DFT results

r2SCAN+rVV10 predicts that SrIrIn2 (space group Cmcm) has a bulk modulus of 65 GPa.

r2SCAN meta-GGA gives NaCuO2 (space group C2/m) a bulk modulus of 74 GPa.

r2SCAN meta-GGA gives Cr2VO6 (space group P42/mnm) a bulk modulus of 243 GPa.

r2SCAN+rVV10 gives SnSeS (space group P21/c) a bulk modulus of 14 GPa.

r2SCAN meta-GGA predicts that HfCrGe (space group P-62m) has a bulk modulus of 136 GPa.

DFT (PBEsol) gives Sc9Al3O2 (space group P-3m1) a bulk modulus of 92 GPa.

r2SCAN+rVV10 predicts that lautite (CuAsS) has a bulk modulus of 80 GPa.

r2SCAN+rVV10 predicts that Ca3Au4 (space group R-3) has a bulk modulus of 62 GPa.

r2SCAN+rVV10 predicts that delta-HfN has a bulk modulus of 289 GPa. In experiments on it, the bulk modulus is 260 GPa.

r2SCAN meta-GGA predicts that Rb3Ca2F7 (space group I4/mmm) has a bulk modulus of 45 GPa.

r2SCAN meta-GGA gives In7CrV8O32 (space group C2/m) a bulk modulus of 90 GPa.

r2SCAN meta-GGA predicts that V3PN (space group Cmcm) has a bulk modulus of 248 GPa.